At the PBEsol, at 300 K with vibrations level, rhombohedral CdCN2 [R-3m] shows an atomic volume at room temperature with phonon contributions (PBEsol) of 13.20 Å³/atom. As measured, it has a volume of 13.10 Å³/atom (diffraction).
According to PBEsol, at 300 K with vibrations, Hf3SnO8 [P1] has an atomic volume at room temperature with phonon contributions (PBEsol) of 11.69 Å³/atom.